Calculated properties

1. Sc₂Se₃ (Fddd): r2SCAN+rVV10 average volume per atom 23.8 Å3/atom
2. MoCoSi (Pnma): r2SCAN average volume per atom 12.4 Å3/atom
3. ZnSn₂Sb₃ (P4̄m2): r2SCAN+rVV10 average volume per atom 25.9 Å3/atom
4. Cu₂MgSnTe₄ (I4̄2m): r2SCANh average volume per atom 29.9 Å3/atom
5. Hf₆In₂N (P3̄m1): r2SCAN average volume per atom 19.4 Å3/atom
6. Ru₅Si₃ (Pbam): PBEsol average volume per atom 12.8 Å3/atom
7. ZnTi₆N₄ (Cmcm): r2SCAN average volume per atom 11.2 Å3/atom
8. In₂TiF₆ (P3̄m1): HSE06+D3 average volume per atom 17.8 Å3/atom
9. Y₉U₅O₂₈ (P1̄): HSE06 average volume per atom 12.4 Å3/atom
10. Hf₄CuSi₃ (Pmm2): r2SCAN average volume per atom 17.0 Å3/atom
11. Ga3AlSb4 (P-43m): r2SCAN+rVV10 average volume per atom 28.6 Å3/atom
12. pseudowollastonite-type SrGeO₃: r2SCAN average volume per atom 16.0 Å3/atom; vs experiment: volume = 15.91 Å³/atom (293 K, diffraction)
13. Cs₂AgBiCl₆ double perovskite: r2SCAN+rVV10 average volume per atom 30.8 Å3/atom; vs experiment: volume = 31.43 Å³/atom (293 K, diffraction)
14. Nb₂Te₂Se (P2₁/m): r2SCAN average volume per atom 23.6 Å3/atom
15. Cd₄OF₆ (P4₂/nmc): r2SCAN average volume per atom 13.9 Å3/atom; vs experiment: volume = 13.82 Å³/atom (293 K, diffraction)
16. Ta₄N₅ (I4/m): r2SCAN+rVV10 average volume per atom 11.1 Å3/atom
17. Hg₂SiF₅ (Cm): r2SCAN+rVV10 average volume per atom 17.3 Å3/atom
18. Sr3UN4 (Fmm2): r2SCAN average volume per atom 17.6 Å3/atom
19. Mg₅CdS₆ (P31m): r2SCAN average volume per atom 23.1 Å3/atom
20. Mn₃(SeO₃)₄ (P2₁/c): r2SCAN+U average volume per atom 12.7 Å3/atom
21. Pa₃Au₄Zn₂ (C2/m): r2SCAN+rVV10 average volume per atom 20.0 Å3/atom
22. Pt3Si4 (C2/m): r2SCAN average volume per atom 16.0 Å3/atom
23. TiSn₉O₂₀ (C2/m): HSE06 average volume per atom 11.8 Å3/atom
24. IrIn (Pm-3m): r2SCAN average volume per atom 16.8 Å3/atom